DFT results

B1 sodium fluoride by RPBE (remark: without LO-TO splitting) -> highest optical phonon frequency at Γ 197 cm^-1 [expt.: highest zone-centre phonon = 250.5 cm⁻¹]
rocksalt europium selenide by r²SCAN+D4 (remark: without LO-TO splitting) -> highest optical phonon frequency at Γ 137 cm^-1 [expt.: zone-centre TO phonon = 134 cm⁻¹ (cubic, 2 K, IR measurement)]
NaCl-type sodium bromide by optB88-vdW (remark: without LO-TO splitting) -> highest optical phonon frequency at Γ 141 cm^-1 [expt.: NaBr (Fm-3m): highest zone-centre phonon = 135 cm⁻¹ (film, far-infrared transmission)]
tetragonal sodium thioantimonate (#114) by vdW-DF2 (remark: without LO-TO splitting) -> highest optical phonon frequency at Γ 345 cm^-1